Calculated properties

Sc5HfN5 [C2/m] (at 9 GPa) was studied in HSE06 hybrid DFT, where its volume equals 11.9 Å³/atom. Within rVV10, AlB2-type chromium diboride is found to have a volume of 7.7 Å³/atom. In the lab, it shows a volume of 7.82 Å³/atom (diffraction). Within r2SCAN meta-GGA, Sr₅Bi₂OS [P4/mmm] is found to have a volume of 31.7 Å³/atom. Within HSE06 hybrid DFT, Sr₂Cu₂Cr₂TeS₅ [Pm] is found to have a volume of 20.7 Å³/atom. Within r2SCAN meta-GGA, NiCu5 [Cmmm] is found to have a volume of 11.2 Å³/atom. RuFe2ZnC [P4/mmm] (+3.6% uniaxial strain along [001]) was studied in DFT (PBEsol), where its volume equals 11.5 Å³/atom. Sn5ZnSe5Te [Pmm2] was studied in DFT-LDA, where its volume equals 25.8 Å³/atom. MgZn5Se2Te4 [P3m1] (-1.2% biaxial strain in the (0001) plane) was studied in r2SCAN meta-GGA, where its volume equals 26.9 Å³/atom. Within r2SCAN meta-GGA, Nb₇Sn [I4/mmm] is found to have a volume of 18.5 Å³/atom. Within PET-OMat-S (machine-learned potential), Mn₇Sn [Fm3̄m] is found to have a volume of 13.0 Å³/atom. MgHgPbSnTe₄ [P2/m] was studied in MACE-MPA-0 (machine-learned potential), where its volume equals 31.2 Å³/atom. Within DFT (PBEsol), MnAg8Cu2 [C2/m] is found to have a volume of 15.5 Å³/atom.